First-principles data

B2 PtMn (Pm-3m) was studied in DFT-PBE (remark: not the ground state), where its net spin moment equals 2.20 μ_B/atom. Within DFT-PBE, FePtGe2 (P21) (-2.4% biaxial strain in the (001) plane) is found to have a net spin moment of 0.00 μ_B/atom. MnS (P6_3/mmc, No. 194) (uniaxially strained by -1.2% along [0001]) was studied in DFT-PBE, where its net spin moment equals 0.00 μ_B/atom. Within PBE+U, a sheet of FeCrO4 (-3% uniaxial strain in its plane, at right angles to a shortest lattice vector) is found to have a net spin moment of 1.00 μ_B/atom. MnFe2Co (P2/m) (-2% biaxial strain in the (001) plane) was studied in DFT-PBE, where its net spin moment equals 1.93 μ_B/atom. When Fe0.5Pd0.5 (alloy, Fm-3m) at ambient pressure is measured, the saturation moment per atom is 1.604 μB. L10 FePd (P4/mmm, No. 123) (at 1.5 GPa) was studied in SCAN, where its net spin moment equals 1.74 μ_B/atom. Within DFT-PBE, Pd2PtNi5 (Cmmm, No. 65) (using the Fe2PtNi5 cell parameters) is found to have a net spin moment of 0.52 μ_B/atom. Within PBE+U, SrScFe2O5 (Pmma, No. 51) is found to have a net spin moment of 0.11 μ_B/atom.